Computed values

Calculations on AlO3Ti (R-3, no. 148) with r²SCAN+rVV10 yield a density of states within about 0.2 eV of the Fermi energy of 0.386 states/eV per atom, a spin polarisation near the Fermi level of 100 % and a maximum atom-resolved spin moment of 0.726 μ_B.
Calculations on PdSiTi (Pnma, no. 62) with PET-OMAD-S (machine-learned potential) (remark: without LO-TO splitting) yield a highest phonon wavenumber at q = 0 (without LO–TO splitting) of 405 cm^-1.
Calculations on MgZnPbSnS4 (P2/m) (+1.2% uniaxial strain along [010]) with DFT (PBEsol) yield a volume of 20.7 Å3/atom.
Calculations on Hf2Mg3Sc6Ti (Cmmm, no. 65) with optB86b-vdW yield a volume of 22.4 Å3/atom.
Calculations on CaF2-type nickel disilicide (+2% uniaxial strain parallel to [110]) with MACE-MPA-0 (machine-learned potential) (remark: without LO-TO splitting) yield a highest phonon wavenumber at q = 0 (without LO–TO splitting) of 277 cm^-1.
With r²SCAN+SOC, we obtain for CoLa2MnSi6 (Amm2, no. 38) (-1.5% isotropic strain within the (001) plane) a volume of 16.7 Å3/atom.
With DFT-LDA, we obtain for MoSe2Te2V (P3m1, no. 156) (remark: doubtful: it includes the strain energy of another functional's geometry) a formation enthalpy of -0.48 eV per atom.
With PET-MAD-S 1.6 (machine-learned potential), we obtain for N3Sn2Y (I4/mmm, no. 139) a frequency of the lowest Γ-point optical mode (negative values denote imaginary frequencies) of -180.7 cm^-1.
Calculations on Mn3Sn (Pm-3m, no. 221) with HSE06 hybrid DFT (remark: not the ground state) yield a volume of 19.0 Å3/atom. As measured, Mn3Sn (P63/mmc) has a volume of 15.77 Å³/atom (diffraction).
Calculations on CoV (Pm-3m) with rev-vdW-DF2 yield a volume of 11.9 Å3/atom.
Calculations on AcSCl (F-43m) (-0.5% biaxial strain in the (111) plane) with HSE06 hybrid DFT yield a frequency of the lowest Γ-point optical mode (negative values denote imaginary frequencies) of 150.9 cm^-1.
Calculations on Br5ClCsSbZn (P1, no. 1) with DFT (PBEsol) yield a volume of 36.9 Å3/atom.
Calculations on Hf2CuNi (Amm2) with HSE06 hybrid DFT yield a calculated band gap of 0.00 eV.
Calculations on CoSc2 (I4/mcm, no. 140) with DFT (PBEsol) yield a density of states within about 0.2 eV of the Fermi energy of 1.239 states/eV per atom.
Calculations on InS2Ta (P-6m2, no. 187) (-1.2% uniaxial strain parallel to [0001]) with DFT (PBEsol) yield a basal-plane ρλ of 21.06 10⁻¹⁶ Ω m², a product of resistivity and electron mean free path along the c direction of 37.56 10⁻¹⁶ Ω m², a ΔE vs. the undeformed cell of 1.387 meV per atom and a uniaxial normal stress (compression negative) of -1.792 GPa.
With r²SCAN+D3(BJ), we obtain for Pd2W (Immm, no. 71) ((001) in-plane biaxial strain of +3%, no out-of-plane cell relaxation) a density of states within about 0.2 eV of the Fermi energy of 0.562 states/eV per atom, an average Fermi velocity of 5.224 10⁵ m/s, a ΔE vs. the undeformed cell of 48.29 meV per atom and a ⟨σ∥⟩ (tension positive) of 16.29 GPa.